DFT results

crystal & symmetry & system & theory & mean atomic volume [Å³/atom] & expt. \\
\hline
CuRh2O4 & Fd-3m & +0.75% uniaxial strain along [110] & PET-OMat-S (machine-learned potential) & 11.3 & unstrained CuRh2O4 (I41/amd): volume = 10.76 Å³/atom (295 K, diffraction) \\